Calculated properties

NaAg4Br5 (space group #139), biaxially strained by -1.6% in the (001) plane
functional: GFN1-xTB (tight binding)
calculated direct band gap: 2.538 eV

MgSnBr6 (space group #148), biaxially strained by -1.5% in the (0001) plane
functional: GW (G0W0 from HSE06)
calculated direct band gap: 3.229 eV

ordered Mg0.5Zn0.5O (space group #186), at 3 GPa
functional: TPSSh
calculated direct band gap: 2.727 eV
experiment: Mg0.5Zn0.5O (alloy, P63mc): band gap = 4.5 eV (film)

CsKPdCl4 (space group #47), biaxially strained by +1.5% in the (001) plane
functional: r²SCAN
calculated direct band gap: 1.908 eV

Sc3AlN4 (space group R-3m), +2% biaxial strain in the (0001) plane, other dimensions held
functional: HSE06
calculated direct band gap: 2.735 eV

Au3NbTe4 (space group #215), biaxially strained by -1% in the (110) plane
functional: TM
calculated direct band gap: 1.225 eV

RbLiGeF6 (space group P312)
functional: HSE06
calculated direct band gap: 8.770 eV

Pb5SnTe6 (space group #12), +2.25% (100) biaxial strain, out-of-plane dimension fixed
functional: r²SCAN+rVV10
calculated direct band gap: 0.747 eV